First-principles data

inverse perovskite Sr<sub>3</sub>SnO; r2SCAN; G<sub>H</sub> 39.86 GPa; E<sub>Hill</sub> 94.02 GPa; elastic constant C<sub>11</sub> 98.05 GPa; elastic constant C<sub>12</sub> 24.28 GPa; elastic constant C<sub>44</sub> 41.98 GPa; Poisson's ratio (Voigt–Reuss–Hill average) 0.179
In<sub>2</sub>Ga<sub>2</sub>N<sub>3</sub>Sb (#38); PET-OMAD-S (machine-learned potential); G<sub>H</sub> 29.65 GPa; E<sub>Hill</sub> 79.02 GPa; Poisson's ratio (Voigt–Reuss–Hill average) 0.333; aggregate compressional wave velocity V<sub>P</sub> 4.302 km/s; v<sub>t</sub> (polycrystal) 2.155 km/s; elastic Debye temperature θ<sub>D</sub> 278.1 K
Sc<sub>2</sub>AlN<sub>3</sub> (scandium aluminum nitride) (#139); PBE; G<sub>H</sub> 154.7 GPa; E<sub>Hill</sub> 369.9 GPa; elastic constant C<sub>11</sub> 419.2 GPa; elastic constant C<sub>12</sub> 53.15 GPa; elastic constant C<sub>13</sub> 126.7 GPa
GaSc<sub>6</sub>InN<sub>8</sub> (gallium scandium indium nitride) (#12); SevenNet-0 (machine-learned potential); G<sub>H</sub> 103.6 GPa; E<sub>Hill</sub> 264.3 GPa; Poisson's ratio (Voigt–Reuss–Hill average) 0.275; aggregate compressional wave velocity V<sub>P</sub> 8.081 km/s; v<sub>t</sub> (polycrystal) 4.501 km/s; elastic Debye temperature θ<sub>D</sub> 661.2 K
Al<sub>2</sub>PAs (#160); PET-OMat-S+D3(BJ) (machine-learned potential); G<sub>H</sub> 42.61 GPa; E<sub>Hill</sub> 108.8 GPa; elastic constant C<sub>11</sub> 146.5 GPa; elastic constant C<sub>12</sub> 53.10 GPa; elastic constant C<sub>13</sub> 43.65 GPa; elastic constant C<sub>33</sub> 155.8 GPa
PbMgSSe (#123); PBEsol; G<sub>H</sub> 34.73 GPa; E<sub>Hill</sub> 87.48 GPa; elastic constant C<sub>11</sub> 110.0 GPa; elastic constant C<sub>12</sub> 57.53 GPa; elastic constant C<sub>13</sub> 18.71 GPa; elastic constant C<sub>33</sub> 136.0 GPa
AlP (aluminum phosphide) (#187); MACE-MPA-0 (machine-learned potential); G<sub>H</sub> 31.78 GPa; E<sub>Hill</sub> 86.19 GPa; relative energy vs. the sphalerite-type polymorph 471.9 meV per atom; Poisson's ratio (Voigt–Reuss–Hill average) 0.356
CoNi<sub>4</sub>Si<sub>10</sub> (cobalt nickel silicide) (#166); MACE-MPA-0 (machine-learned potential); G<sub>H</sub> 55.77 GPa; E<sub>Hill</sub> 151.1 GPa; elastic constant C<sub>11</sub> 255.4 GPa; elastic constant C<sub>12</sub> 136.8 GPa; elastic constant C<sub>13</sub> 127.8 GPa; elastic constant C<sub>33</sub> 265.6 GPa
Sn<sub>2</sub>SeS<sub>3</sub> (#166); PBEsol; G<sub>H</sub> 25.60 GPa; E<sub>Hill</sub> 63.23 GPa; elastic constant C<sub>11</sub> 74.92 GPa; elastic constant C<sub>12</sub> 21.64 GPa; elastic constant C<sub>13</sub> 19.74 GPa
Rb2PbCl6 (Fm-3m); r2SCAN; G<sub>H</sub> 7.26 GPa; E<sub>Hill</sub> 18.65 GPa; elastic constant C<sub>11</sub> 21.05 GPa; elastic constant C<sub>12</sub> 11.13 GPa; elastic constant C<sub>44</sub> 9.37 GPa
intermetallic Fe<sub>2</sub>Co<sub>3</sub>Ni<sub>3</sub> (#115); MEAM (force field); G<sub>H</sub> 84.18 GPa; E<sub>Hill</sub> 221.5 GPa; elastic constant C<sub>11</sub> 280.3 GPa; elastic constant C<sub>12</sub> 163.9 GPa; elastic constant C<sub>13</sub> 159.0 GPa; elastic constant C<sub>33</sub> 279.1 GPa
intermetallic PdPtNi<sub>2</sub> (#10); SevenNet-0 (machine-learned potential); G<sub>H</sub> 62.44 GPa; E<sub>Hill</sub> 169.6 GPa; Poisson's ratio (Voigt–Reuss–Hill average) 0.358; aggregate compressional wave velocity V<sub>P</sub> 4.686 km/s; v<sub>t</sub> (polycrystal) 2.201 km/s; elastic Debye temperature θ<sub>D</sub> 309.8 K
TaSi (tantalum silicide) (#109); PET-MAD-S 1.6 (machine-learned potential); G<sub>H</sub> 99.33 GPa; E<sub>Hill</sub> 248.4 GPa; elastic constant C<sub>11</sub> 264.6 GPa; elastic constant C<sub>12</sub> 164.8 GPa; elastic constant C<sub>13</sub> 103.9 GPa; elastic constant C<sub>33</sub> 235.7 GPa
intermetallic CsYAg<sub>8</sub> (#12); PET-OMat-S (machine-learned potential); G<sub>H</sub> 9.84 GPa; E<sub>Hill</sub> 23.59 GPa
ZrSSe (#156); PBE+D3(BJ); G<sub>H</sub> 26.86 GPa; E<sub>Hill</sub> 65.19 GPa; elastic constant C<sub>11</sub> 123.3 GPa; elastic constant C<sub>12</sub> 25.25 GPa; elastic constant C<sub>13</sub> 9.48 GPa
CuAlSSe (#160); PET-MAD-S 1.6 (machine-learned potential); G<sub>H</sub> 28.80 GPa; E<sub>Hill</sub> 74.55 GPa; elastic constant C<sub>11</sub> 131.9 GPa; elastic constant C<sub>12</sub> 58.90 GPa; elastic constant C<sub>13</sub> 24.10 GPa; elastic constant C<sub>33</sub> 88.19 GPa
CdHgZnTe<sub>3</sub> (cadmium mercury zinc telluride) (#156); PET-OMat-S+D3(BJ) (machine-learned potential); G<sub>H</sub> 14.11 GPa; E<sub>Hill</sub> 38.00 GPa; elastic constant C<sub>11</sub> 59.74 GPa; elastic constant C<sub>12</sub> 33.78 GPa; elastic constant C<sub>13</sub> 27.36 GPa; elastic constant C<sub>33</sub> 74.94 GPa
TiFe<sub>2</sub>C (titanium iron carbide) (#225); MACE-MPA-0 (machine-learned potential); G<sub>H</sub> 52.04 GPa; E<sub>Hill</sub> 150.1 GPa; elastic constant C<sub>11</sub> 607.8 GPa; elastic constant C<sub>12</sub> 339.4 GPa; elastic constant C<sub>44</sub> 24.14 GPa; Poisson's ratio (Voigt–Reuss–Hill average) 0.442
CsInPb<sub>2</sub>F<sub>6</sub> (cesium indium lead fluoride) (#146); SevenNet-0 (machine-learned potential); G<sub>H</sub> 5.83 GPa; E<sub>Hill</sub> 15.66 GPa; elastic constant C<sub>11</sub> 33.98 GPa; elastic constant C<sub>12</sub> 24.91 GPa; elastic constant C<sub>13</sub> 11.48 GPa; elastic constant C<sub>33</sub> 14.00 GPa
Al<sub>6</sub>PAs<sub>4</sub>Sb (#146); PET-OMAD-S (machine-learned potential); G<sub>H</sub> 34.85 GPa; E<sub>Hill</sub> 89.00 GPa; elastic constant C<sub>11</sub> 117.1 GPa; elastic constant C<sub>12</sub> 48.13 GPa; elastic constant C<sub>13</sub> 32.98 GPa; elastic constant C<sub>33</sub> 135.4 GPa
Nb<sub>6</sub>As<sub>5</sub>P (#5); PET-OMAD-S (machine-learned potential); G<sub>H</sub> 77.95 GPa; E<sub>Hill</sub> 201.1 GPa; Poisson's ratio (Voigt–Reuss–Hill average) 0.290; aggregate compressional wave velocity V<sub>P</sub> 5.786 km/s; v<sub>t</sub> (polycrystal) 3.147 km/s; elastic Debye temperature θ<sub>D</sub> 407.1 K
In<sub>2</sub>GaN<sub>3</sub> (indium gallium nitride) (#8); MACE-MPA-0 (machine-learned potential); G<sub>H</sub> 61.70 GPa; E<sub>Hill</sub> 158.7 GPa; Poisson's ratio (Voigt–Reuss–Hill average) 0.286; empirically predicted hardness H<sub>V</sub> 9.316 GPa; aggregate compressional wave velocity V<sub>P</sub> 5.629 km/s; v<sub>t</sub> (polycrystal) 3.082 km/s
In3Al2N4Sb (Cm); PET-OMAD-S (machine-learned potential); G<sub>H</sub> 48.47 GPa; E<sub>Hill</sub> 127.3 GPa; Poisson's ratio (Voigt–Reuss–Hill average) 0.314; aggregate compressional wave velocity V<sub>P</sub> 5.469 km/s; v<sub>t</sub> (polycrystal) 2.850 km/s; elastic Debye temperature θ<sub>D</sub> 376.5 K
CdI2-type VCl<sub>2</sub>; rVV10 (remark: not the ground state); G<sub>H</sub> 15.84 GPa; E<sub>Hill</sub> 40.40 GPa; elastic constant C<sub>11</sub> 83.30 GPa; elastic constant C<sub>12</sub> 23.76 GPa; elastic constant C<sub>13</sub> 14.72 GPa; elastic constant C<sub>33</sub> 30.91 GPa
intermetallic TiTa<sub>2</sub>Al<sub>9</sub> (#69); PET-OMat-S (machine-learned potential); G<sub>H</sub> 83.45 GPa; E<sub>Hill</sub> 204.1 GPa
Mn6AgZnN2 (P4/mmm); SevenNet-0 (machine-learned potential); G<sub>H</sub> 38.88 GPa; E<sub>Hill</sub> 98.16 GPa; elastic constant C<sub>11</sub> 134.0 GPa; elastic constant C<sub>12</sub> 35.66 GPa; elastic constant C<sub>13</sub> 32.82 GPa; elastic constant C<sub>33</sub> 149.4 GPa
Sc<sub>2</sub>GaN<sub>3</sub> (scandium gallium nitride) (#123), in the unit cell of Sc<sub>2</sub>AlN<sub>3</sub>; PET-MAD-S 1.6 (machine-learned potential); G<sub>H</sub> 168.0 GPa; E<sub>Hill</sub> 408.6 GPa; elastic constant C<sub>11</sub> 473.3 GPa; elastic constant C<sub>12</sub> 95.16 GPa; elastic constant C<sub>13</sub> 142.6 GPa; elastic constant C<sub>33</sub> 450.1 GPa
rock-salt LiCl (#225); PBE+D3; G<sub>H</sub> 24.77 GPa; E<sub>Hill</sub> 59.88 GPa; elastic constant C<sub>11</sub> 62.17 GPa; elastic constant C<sub>12</sub> 20.32 GPa; elastic constant C<sub>44</sub> 27.72 GPa [measured: shear modulus = 20.04 GPa (rock salt, 300 K, Hill average of single-crystal constants, ultrasonic pulse), Young's modulus = 47.97 GPa (NaCl structure, polycrystal, 298 K, Voigt-Reuss-Hill average of single-crystal constants, from single-crystal elastic constants), C11 = 49.4 GPa (300 K), C12 = 22.8 GPa (NaCl structure, single crystal, 298 K, adiabatic, ultrasonic), C44 = 24.9 GPa (300 K)]
MoZr<sub>2</sub>N<sub>3</sub> (molybdenum zirconium nitride) (#164); SevenNet-l3i5 (machine-learned potential); G<sub>H</sub> 69.27 GPa; E<sub>Hill</sub> 191.9 GPa; elastic constant C<sub>11</sub> 384.7 GPa; elastic constant C<sub>12</sub> 234.5 GPa; elastic constant C<sub>13</sub> 242.3 GPa; elastic constant C<sub>33</sub> 315.6 GPa
Sr2ScBiO6 (P4/mmm); SevenNet-l3i5+D3(BJ) (machine-learned potential); G<sub>H</sub> 67.64 GPa; E<sub>Hill</sub> 171.9 GPa; elastic constant C<sub>11</sub> 272.1 GPa; elastic constant C<sub>12</sub> 58.20 GPa; elastic constant C<sub>13</sub> 54.63 GPa; elastic constant C<sub>33</sub> 247.8 GPa
Ni2Pd (P-6m2); SevenNet-l3i5 (machine-learned potential); G<sub>H</sub> 60.76 GPa; E<sub>Hill</sub> 165.1 GPa; elastic constant C<sub>11</sub> 268.6 GPa; elastic constant C<sub>12</sub> 164.1 GPa; elastic constant C<sub>13</sub> 136.8 GPa; elastic constant C<sub>33</sub> 343.1 GPa
CsTlAs<sub>2</sub>F<sub>12</sub> (#2); PET-MAD-S 1.6 (machine-learned potential); G<sub>H</sub> 8.54 GPa; E<sub>Hill</sub> 22.19 GPa; Poisson's ratio (Voigt–Reuss–Hill average) 0.299; aggregate compressional wave velocity V<sub>P</sub> 2.539 km/s; v<sub>t</sub> (polycrystal) 1.359 km/s; elastic Debye temperature θ<sub>D</sub> 179.1 K